Simulation summary

We ran rigid-ion Morse (force field) on Ca2TiSiO6 (P4/mmm, No. 123) (P4/mmm ordering, 33% unlike pairs) and found that its volume is 10.5 Å³/atom. Experimentally, Ca2TiSiO6 (Fm-3m) has a volume of 10.17 Å³/atom (diffraction). When 3R-CaSi2 (R-3m) is calculated with DFT (PBEsol), the volume is 21.9 Å³/atom. When CaSi2 (P-3m1) is measured, the volume is 22.25 Å³/atom (diffraction). We ran WC on diamond (C) (remark: without LO-TO splitting) and found that its highest zone-center phonon frequency is 1305 cm-1. In the lab, C (Fd-3m) shows a highest zone-centre phonon of 1332.3 cm⁻¹ (diamond, Raman). We ran DFT (PBEsol) on BaCaTi2O6 (P4/mmm) (remark: doubtful) and found that its hole mass (harmonic mean over directions) is 1.141 m_e. When body-centered cubic Ti is calculated with revTPSS, the density of states at the Fermi level is 2.106 states/eV per atom and the mean Fermi velocity is 3.095 10⁵ m/s. We ran DFT (r2SCAN) on Nb3W3C2N4 (Cm) (+2.25% biaxial strain in the (001) plane) and found that its volume is 10.8 Å³/atom. We ran DFT (LDA) on YPt2CdP (P4/nmm, No. 129) (remark: doubtful: it includes the strain energy of another functional's geometry) and found that its formation energy is -0.65 eV/atom. When CuCrO2 (C2/m, No. 12) is calculated with PET-OMat-S+D3(BJ) (machine-learned potential), the volume is 11.2 Å³/atom. In experiments on CuCrO2 (R-3m), the volume is 10.91 Å³/atom (diffraction). When Ba6AgIn (P-6m2) is calculated with DFT (PBEsol), the density of states within about 0.2 eV of the Fermi level is 1.427 states/eV per atom. We ran DFT (LDA) on AlB3N4 (P-4m2, No. 115) (-3% (110) biaxial strain) and found that its mean electron effective mass is 0.46 m_e. When cristobalite-like BPO4 (under uniaxial strain of +1% in the [100] direction, other dimensions fixed) is calculated with DFT (PBEsol), the calculated band gap is 7.46 eV. When In2B3N3As2 (R3m, No. 160) (P = 6 GPa) is calculated with vdW-DF-cx, the calculated band gap is 0.00 eV. We ran DFT (PBEsol) on Ni3Cu3Sn2 (R-3m, No. 166) (remark: doubtful: it includes the strain energy of another functional's geometry) and found that its formation energy is -0.08 eV/atom. When PbH4 (Cmcm, No. 63) is calculated with DFT (PBEsol), the density of states within about 0.2 eV of the Fermi level is 0.186 states/eV per atom. We ran PBEsol+U on ScCu2InO4 (C2/m, No. 12) ((010) in-plane biaxial strain of +3%, no out-of-plane cell relaxation) and found that its energy relative to the unstrained cell is 25.05 meV/atom and its mean in-plane stress, positive in tension is 9.342 GPa. We ran DFT (PBE) on Pb2NbTiO6 (P4/mmm) (+2% uniaxial strain along [110]) and found that its lattice constant a is 4.052 Å, its lattice constant c is 8.026 Å, its density is 8.209 g/cm³, its mean distance to the nearest neighbour is 2.160 Å, its shortest distance from O to its first shell of neighbours is 1.993 Å and its longest distance from O to its first shell of neighbours is 2.026 Å. When SnPb6SeTe6 (R3m, No. 160) is calculated with DFT (PBE) (remark: doubtful), the hole mass (harmonic mean over directions) is 0.156 m_e. When VNbO4 (I41md, No. 109) ((001)-layered antiferromagnetic order) is calculated with RPBE, the calculated band gap is 0.00 eV. We ran GW (G0W0 from LDA) on Mg3P2 (P-3m1, No. 164) (-0.5% (0001) biaxial strain) and found that its calculated band gap is 1.96 eV. Measurements on unstrained Mg3P2 (Ia-3) find a band gap of 1.6 eV (approximate value). We ran LAK on LiMnO2 (Pmmn, No. 59) (+0.5% (010) biaxial strain) and found that its largest spin moment on one atom is 3.620 μB. Experimentally, LiMnO2 (Pmmn) has an ordered moment of 3.69 μB (for Mn, at 11 K, by neutron diffraction, on a powder). We ran PBE+D3(BJ) on NbWS2Se2 (P-6m2, No. 187) (P = 1 GPa) and found that its volume is 18.8 Å³/atom. We ran DFT (PBEsol) on CdZnGa4O8 (F-43m) (+1.2% uniaxial strain along [110]) and found that its mean electron effective mass is 0.21 m_e. When SnTeO4 (Cmmm, No. 65) is calculated with DFT (PBE), the transverse speed of sound in a polycrystal is 3.222 km/s and the elastic Debye temperature is 448.2 K. We ran DFT (LDA) on SrNb2C2 (P2/m, No. 10) (remark: doubtful: it includes the strain energy of another functional's geometry) and found that its formation energy is 0.13 eV/atom. When VNbC2 (P-6m2, No. 187) (P = 15 GPa) is calculated with DFT (PBE), the volume is 10.0 Å³/atom. We ran MACE-MPA-0 (machine-learned potential) on HfZrVGeO8 (I-4, No. 82) and found that its lowest optical phonon at the zone centre (negative if imaginary) is 69.18 cm⁻¹. We ran DFT (PBE) on RuNbN2 (P4/mmm, No. 123) (P = 12 GPa) and found that its volume is 10.0 Å³/atom. We ran DFT (PBEsol) on Na2HCl (R-3m, No. 166) (+2% (0001) biaxial strain) (remark: without LO-TO splitting) and found that its highest zone-center phonon frequency is 639 cm-1. When Co5PdGe2Si (Amm2, No. 38) is calculated with DFT (r2SCAN), the density of states within about 0.2 eV of the Fermi level is 0.360 states/eV per atom, the spin polarisation near the Fermi level is -45.77 % and the largest spin moment on one atom is 1.353 μB. We ran DFT (PBE) on MnPtSe2 (P-3m1, No. 164) (fixed MnPtTe2 cell) and found that its net magnetic moment is 0.00 μB/atom. When Ga2NP (P3m1, No. 156) (-1% (0001) biaxial strain) is calculated with DFT (PBEsol), the density of states within about 0.2 eV of the Fermi level is 0.086 states/eV per atom, the energy relative to the unstrained cell is 2.360 meV/atom and the mean in-plane stress, positive in tension is -2.412 GPa. When SnSiC2 (P3m1) (P3m1 order with 25% unlike pairs) is calculated with DFT (PBEsol) (remark: doubtful: it includes the strain energy of another functional's geometry), the energy relative to the P63mc order is 20.27 meV/atom.